VN in P4/nmm, at 8 GPa | SevenNet-l3i5 (machine-learned potential) | mean atomic volume: 8 Å³ per atom; vs experiment: VN (Fm-3m) at ambient pressure: volume 8.77 Å³/atom (diffraction)